| Compound | Space group | System | Functional | Calculated band gap [eV] | experiment |
|---|---|---|---|---|---|
| RbZnAs | P-6m2 | in the KZnAs lattice | PBEsol+D3(BJ) | 0.6 | - |
| Cd3HgZn2Te6 | P3m1 | at 1 GPa | HISS+SOC | 1.2 | - |
| TiNbWAl | P4mm | at 2.5 GPa | WC | 0.0 | - |
| Fr2Cs3NaH6 | Cm | - | HSE06 | 2.9 | - |
| stannite-type CCdTS | - | at 6 GPa | HSE06 | 1.3 | Cu2CdSnS4 (I-42m) at ambient pressure: band gap = 1.45 eV |
| cubic antiperovskite Ca3GeO | Pm-3m | +0.75% uniaxial strain along [001] | HSE06 | 0.5 | unstrained Ca3GeO (Imma): band gap = 0.8 eV (powder, diffuse reflectance) |
| Sc2InY2N5 | C2/m | - | HSE06 | 1.8 | - |
| MgBeSn2P2As2 | P1 | +3% biaxial strain in the (001) plane, other dimensions held | revTPSS | 0.8 | - |